Calculated properties

NdGaN2 [I-42d] by r2SCAN -> atomic volume 14.1 Å3/atom
AcTe3 [P21/m] by r²SCAN+rVV10 -> atomic volume 38.8 Å3/atom
TaNi2 [I4/mmm] by PBEsol -> atomic volume 12.8 Å3/atom; vs expt.: volume 13.11 Å³/atom (diffraction)
La16Ir15SbO48 [P-1] by r²SCANh -> atomic volume 12.8 Å3/atom
Ag11MnGeAs3Se16 [Cm] by r²SCAN+rVV10 -> atomic volume 24.7 Å3/atom
SrSmInS4 [Pnma] by r²SCAN+rVV10 -> atomic volume 23.3 Å3/atom
TaW7C8 [P-6m2] by r2SCAN -> atomic volume 10.5 Å3/atom
KHf2Zr2N5 [R-3m] by r²SCAN+rVV10 -> atomic volume 13.0 Å3/atom
Ba3PtO4 [I4/mmm] by r2SCAN -> atomic volume 18.2 Å3/atom
Li29MgZnO(CN2)15(NH2) [Cm] by r²SCAN+rVV10 -> atomic volume 11.6 Å3/atom
quaternary Heusler TiFeCoAl by r²SCAN+rVV10 -> atomic volume 11.9 Å3/atom
Be2Al5Si2As9 [C2] by HSE06 -> atomic volume 21.1 Å3/atom